Calculated properties

Compound & Symmetry & Method & Remark & Result & experiment \\
\hline
V$_{2}$Si$_{2}$O$_{7}$ & P$\bar{1}$, No. 2 & DFT (r2SCAN) & without scattering by spins & r2SCAN-BTE κ$_{l}$ ∥ a at 300 K 7.05 W/mK; lattice thermal conductivity along the b axis at 300 K (BTE, r2SCAN) 7.01 W/mK; κ$_{ph}$ ∥ c (300 K, BTE, r2SCAN) 7.03 W/mK; isotopically pure average lattice thermal conductivity at 300 K (r2SCAN, BTE) 7.05 W/mK; maximum directional lattice thermal conductivity at 300 K from the Boltzmann transport equation with r2SCAN 7.17 W/mK & - \\
Sc$_{2}$TeS$_{2}$ & P$\bar{3}$m1, No. 164 & r2SCAN+rVV10 & - & r2SCAN-BTE κ$_{l}$ ∥ a at 300 K 1.75 W/mK; lattice thermal conductivity along the b axis at 300 K (BTE, r2SCAN) 1.75 W/mK; κ$_{ph}$ ∥ c (300 K, BTE, r2SCAN) 2.24 W/mK; MFP below which phonons contribute 50% of κ$_{lat}$ at 300 K (r²SCAN, BTE) 10.8 nm; isotopically pure average lattice thermal conductivity at 300 K (r2SCAN, BTE) 1.92 W/mK; Γ$_{4ph}$/Γ$_{total}$ of heat-carrying phonons at 300 K (r2SCAN, BTE) 10.0 % & - \\
Zn$_{4}$CdSe$_{5}$ & I$\bar{4}$m2, No. 119 & DFT (r2SCAN) & - & r2SCAN-BTE κ$_{l}$ ∥ a at 300 K 8.60 W/mK; lattice thermal conductivity along the b axis at 300 K (BTE, r2SCAN) 8.60 W/mK; κ$_{ph}$ ∥ c (300 K, BTE, r2SCAN) 5.32 W/mK; MFP below which phonons contribute 50% of κ$_{lat}$ at 300 K (r²SCAN, BTE) 84.2 nm; isotopically pure average lattice thermal conductivity at 300 K (r2SCAN, BTE) 7.76 W/mK; Γ$_{4ph}$/Γ$_{total}$ of heat-carrying phonons at 300 K (r2SCAN, BTE) 18.0 % & - \\
lutetium orthosilicate & P2$_{1}$/c, No. 14 & DFT (r2SCAN) & - & r2SCAN-BTE κ$_{l}$ ∥ a at 300 K 3.00 W/mK; lattice thermal conductivity along the b axis at 300 K (BTE, r2SCAN) 4.70 W/mK; κ$_{ph}$ ∥ c (300 K, BTE, r2SCAN) 3.81 W/mK; MFP below which phonons contribute 50% of κ$_{lat}$ at 300 K (r²SCAN, BTE) 45.7 nm; isotopically pure average lattice thermal conductivity at 300 K (r2SCAN, BTE) 3.79 W/mK; Γ$_{4ph}$/Γ$_{total}$ of heat-carrying phonons at 300 K (r2SCAN, BTE) 8.2 % & Lu2SiO5 (monoclinic C, C2/c): thermal conductivity 5.3 W/(m K) (single crystal) \\
Be$_{2}$MgTe$_{3}$ & Cc, No. 9 & r2SCAN+rVV10 & - & r2SCAN-BTE κ$_{l}$ ∥ a at 300 K 16.02 W/mK; lattice thermal conductivity along the b axis at 300 K (BTE, r2SCAN) 14.66 W/mK; κ$_{ph}$ ∥ c (300 K, BTE, r2SCAN) 15.77 W/mK; MFP below which phonons contribute 50% of κ$_{lat}$ at 300 K (r²SCAN, BTE) 127.9 nm; isotopically pure average lattice thermal conductivity at 300 K (r2SCAN, BTE) 17.57 W/mK; Γ$_{4ph}$/Γ$_{total}$ of heat-carrying phonons at 300 K (r2SCAN, BTE) 10.0 % & - \\
InMgCuTe$_{3}$ & Cm, No. 8 & DFT (r2SCAN) & - & r2SCAN-BTE κ$_{l}$ ∥ a at 300 K 5.59 W/mK; lattice thermal conductivity along the b axis at 300 K (BTE, r2SCAN) 7.35 W/mK; κ$_{ph}$ ∥ c (300 K, BTE, r2SCAN) 5.38 W/mK; MFP below which phonons contribute 50% of κ$_{lat}$ at 300 K (r²SCAN, BTE) 111.1 nm; isotopically pure average lattice thermal conductivity at 300 K (r2SCAN, BTE) 6.27 W/mK; Γ$_{4ph}$/Γ$_{total}$ of heat-carrying phonons at 300 K (r2SCAN, BTE) 18.2 % & - \\
Zr$_{3}$GeO$_{8}$ & I$\bar{4}$2m, No. 121 & DFT (r2SCAN) & - & r2SCAN-BTE κ$_{l}$ ∥ a at 300 K 4.87 W/mK; lattice thermal conductivity along the b axis at 300 K (BTE, r2SCAN) 4.87 W/mK; κ$_{ph}$ ∥ c (300 K, BTE, r2SCAN) 3.82 W/mK; MFP below which phonons contribute 50% of κ$_{lat}$ at 300 K (r²SCAN, BTE) 9.6 nm; isotopically pure average lattice thermal conductivity at 300 K (r2SCAN, BTE) 4.55 W/mK; Γ$_{4ph}$/Γ$_{total}$ of heat-carrying phonons at 300 K (r2SCAN, BTE) 9.0 % & - \\
silver orthogermanate & P4$_{2}$/n, No. 86 & DFT (r2SCAN) & - & r2SCAN-BTE κ$_{l}$ ∥ a at 300 K 0.97 W/mK; lattice thermal conductivity along the b axis at 300 K (BTE, r2SCAN) 0.97 W/mK; κ$_{ph}$ ∥ c (300 K, BTE, r2SCAN) 0.60 W/mK; MFP below which phonons contribute 50% of κ$_{lat}$ at 300 K (r²SCAN, BTE) 2.8 nm; isotopically pure average lattice thermal conductivity at 300 K (r2SCAN, BTE) 0.85 W/mK; Γ$_{4ph}$/Γ$_{total}$ of heat-carrying phonons at 300 K (r2SCAN, BTE) 24.0 % & - \\
pyrite-type stannic oxide & - & DFT (r2SCAN) & - & r2SCAN-BTE κ$_{l}$ ∥ a at 300 K 19.93 W/mK; lattice thermal conductivity along the b axis at 300 K (BTE, r2SCAN) 19.93 W/mK; κ$_{ph}$ ∥ c (300 K, BTE, r2SCAN) 19.93 W/mK; MFP below which phonons contribute 50% of κ$_{lat}$ at 300 K (r²SCAN, BTE) 47.2 nm; isotopically pure average lattice thermal conductivity at 300 K (r2SCAN, BTE) 20.61 W/mK; Γ$_{4ph}$/Γ$_{total}$ of heat-carrying phonons at 300 K (r2SCAN, BTE) 2.0 % & SnO2 (P42/mnm): thermal conductivity 98 W/(m K) (along c, 300 K); SnO2 (rutile, P42/mnm): thermal conductivity 55 W/(m K) (in the basal plane) \\
titanium trisulfide & P2$_{1}$/m, No. 11 & r2SCAN+D4 & - & r2SCAN-BTE κ$_{l}$ ∥ a at 300 K 7.61 W/mK; lattice thermal conductivity along the b axis at 300 K (BTE, r2SCAN) 16.59 W/mK; κ$_{ph}$ ∥ c (300 K, BTE, r2SCAN) 1.58 W/mK; Γ$_{4ph}$/Γ$_{total}$ of heat-carrying phonons at 300 K (r2SCAN, BTE) 10.5 %; MFP below which phonons contribute 50% of κ$_{lat}$ at 300 K (r²SCAN, BTE) 37.3 nm; isotopically pure average lattice thermal conductivity at 300 K (r2SCAN, BTE) 8.62 W/mK & thermal conductivity 3.5 W/(m K) (polycrystal, 95% dense, laser flash diffusivity from 323 K), thermal conductivity 3.7 W/(m K) (polycrystal, 95% dense, 325 K, laser flash diffusivity) \\
tetradymite (Bi$_{2}$Te$_{2}$S) & R$\bar{3}$m, No. 166 & r2SCAN+rVV10 & - & r2SCAN-BTE κ$_{l}$ ∥ a at 300 K 2.71 W/mK; lattice thermal conductivity along the b axis at 300 K (BTE, r2SCAN) 2.71 W/mK; κ$_{ph}$ ∥ c (300 K, BTE, r2SCAN) 0.76 W/mK; MFP below which phonons contribute 50% of κ$_{lat}$ at 300 K (r²SCAN, BTE) 32.7 nm; isotopically pure average lattice thermal conductivity at 300 K (r2SCAN, BTE) 2.07 W/mK; Γ$_{4ph}$/Γ$_{total}$ of heat-carrying phonons at 300 K (r2SCAN, BTE) 10.5 % & - \\
AlGaSe$_{3}$ & Cc, No. 9 & DFT (r2SCAN) & - & r2SCAN-BTE κ$_{l}$ ∥ a at 300 K 6.31 W/mK; lattice thermal conductivity along the b axis at 300 K (BTE, r2SCAN) 5.15 W/mK; κ$_{ph}$ ∥ c (300 K, BTE, r2SCAN) 7.14 W/mK; MFP below which phonons contribute 50% of κ$_{lat}$ at 300 K (r²SCAN, BTE) 95.3 nm; isotopically pure average lattice thermal conductivity at 300 K (r2SCAN, BTE) 6.25 W/mK; Γ$_{4ph}$/Γ$_{total}$ of heat-carrying phonons at 300 K (r2SCAN, BTE) 8.8 % & - \\
ZnMg$_{2}$Se$_{2}$S & Cmc2$_{1}$, No. 36 & DFT (r2SCAN) & - & r2SCAN-BTE κ$_{l}$ ∥ a at 300 K 9.80 W/mK; lattice thermal conductivity along the b axis at 300 K (BTE, r2SCAN) 10.76 W/mK; κ$_{ph}$ ∥ c (300 K, BTE, r2SCAN) 11.11 W/mK; MFP below which phonons contribute 50% of κ$_{lat}$ at 300 K (r²SCAN, BTE) 143.6 nm; isotopically pure average lattice thermal conductivity at 300 K (r2SCAN, BTE) 10.97 W/mK; Γ$_{4ph}$/Γ$_{total}$ of heat-carrying phonons at 300 K (r2SCAN, BTE) 11.2 % & - \\
ScPr$_{3}$O$_{6}$ & R$\bar{3}$, No. 148 & DFT (r2SCAN) & - & r2SCAN-BTE κ$_{l}$ ∥ a at 300 K 7.79 W/mK; lattice thermal conductivity along the b axis at 300 K (BTE, r2SCAN) 7.79 W/mK; κ$_{ph}$ ∥ c (300 K, BTE, r2SCAN) 6.79 W/mK; MFP below which phonons contribute 50% of κ$_{lat}$ at 300 K (r²SCAN, BTE) 91.8 nm; isotopically pure average lattice thermal conductivity at 300 K (r2SCAN, BTE) 7.45 W/mK; Γ$_{4ph}$/Γ$_{total}$ of heat-carrying phonons at 300 K (r2SCAN, BTE) 2.6 % & - \\
magnesium tetraphosphide & P2$_{1}$/c, No. 14 & r2SCAN+rVV10 & - & r2SCAN-BTE κ$_{l}$ ∥ a at 300 K 7.45 W/mK; lattice thermal conductivity along the b axis at 300 K (BTE, r2SCAN) 8.65 W/mK; κ$_{ph}$ ∥ c (300 K, BTE, r2SCAN) 9.73 W/mK; MFP below which phonons contribute 50% of κ$_{lat}$ at 300 K (r²SCAN, BTE) 48.5 nm; isotopically pure average lattice thermal conductivity at 300 K (r2SCAN, BTE) 8.56 W/mK; Γ$_{4ph}$/Γ$_{total}$ of heat-carrying phonons at 300 K (r2SCAN, BTE) 9.0 % & - \\
MgLi$_{2}$Si & P$\bar{4}$3m, No. 215 & DFT (r2SCAN) & - & r2SCAN-BTE κ$_{l}$ ∥ a at 300 K 3.50 W/mK; lattice thermal conductivity along the b axis at 300 K (BTE, r2SCAN) 3.50 W/mK; κ$_{ph}$ ∥ c (300 K, BTE, r2SCAN) 3.50 W/mK; MFP below which phonons contribute 50% of κ$_{lat}$ at 300 K (r²SCAN, BTE) 13.5 nm; isotopically pure average lattice thermal conductivity at 300 K (r2SCAN, BTE) 3.53 W/mK; Γ$_{4ph}$/Γ$_{total}$ of heat-carrying phonons (r2SCAN, 300 K) 11.7 % & - \\